Benchmark for C4H10N2O (P21/c)

Volume
- calculated, r²SCAN+rVV10: 7.58 Å³/atom
- expt.: 8.20 Å³/atom (150 K, diffraction)